Formula  Space group  System  lab value  Method  Remark  Magnetization M [μB per atom]
La2Ni4Ge3P  P4mm  -  -  PBE  -  0.00
MnFe2Ni3  Pmmm  -3.6% biaxial strain in the (100) plane  -  PBEsol  -  1.29
Sr2NiGe2O7  P21212  -  -  r²SCAN  -  0.17
C14 TiFe2  -  -1.5% biaxial strain in the (0001) plane  -  PBEsol  -  0.33
copper aluminate  Fd-3m  on the lattice of CuGa2O4  -  PBEsol  -  0.14
sodium iron trifluoride  Cmcm  -  -  PBE+U  -  0.00
V2SSeTe2  P3m1  on the lattice of Mo2SSeTe2  -  PBE+D3(BJ)  -  0.29
NaAgNi2O3  P212121  -  -  r²SCAN  -  0.00
Fe6Ga2C  P4/mmm  -2.4% biaxial strain in the (100) plane  -  PBEsol  -  1.11
iron  Fm-3m  -  Fe (Im-3m): saturation moment per atom 2.22 μB (ground state)  LDA  doubtful  0.00
Fe6PdNi  P4/mmm  -  -  LDA  -  2.09
iron(II) fluoride  P42/mnm  -2% uniaxial strain along [110]  FeF2 (amorphous): saturation moment per atom 1.3 μB (film, approximate; saturated at high field, below 21 K, magnetization)  PBEsol  not the ground state  1.33
CaV2Si2O8  P-3c1  -  -  PBE+U  -  0.31
TiTaO4  P-4m2  at 12 GPa  -  r²SCAN  -  0.16
FePtPdNi  Pmmm  +2% uniaxial strain along [001]  -  PW91  -  1.17
Ta3VO8  P2/m  -  -  r²SCAN  -  0.28
iron diselenide  P63/mmc  -  -  HSE06  -  0.67
V3Mn3Sn2  Amm2  -  -  WC  -  0.35
cuprous chromite  C2/m  +1.6% uniaxial strain along [001]  -  r²SCAN  -  0.00
Ba2Mn2Sb2O  P63/mmc  -1% biaxial strain in the (0001) plane  -  AM05  -  1.36
Mg3Fe4Al2  P-1  -  -  PBE  -  0.83
CoAg2Al5  P-3m1  -  -  vdW-DF-cx  -  0.07
Hf2WTiO8  Pm  -  -  PBEsol  -  0.06
BiTiAl2O6  R3  -  -  PBEsol  -  0.10
Co4InTl  P-6m2  at 4 GPa  -  r²SCAN  -  1.02
PbFe2SnO6  R3  -  -  PBE+U  -  0.00
Zr10V3Si  P63/mmc  -  -  PBE  -  0.00
CoNiCu  Imm2  +1.2% shear strain between [010] and [100]  -  PBEsol  -  0.75
NiFe  R-3m  -  NiFe (alloy, Fm-3m): saturation moment per atom 1.64 μB (magnetic induction)  LDA  -  1.55
VZrN2Cl  F222  -  -  PBEsol  -  0.00
manganese orthotellurate  R-3  +0.5% uniaxial strain along [11-20]  -  PBEsol  -  1.50
Fe5B2Si  I4/mcm  -  saturation moment per atom 1.133 μB (tetragonal Cr5B3 type, ceramic, 5 K, SQUID magnetometry)  LAK  -  1.48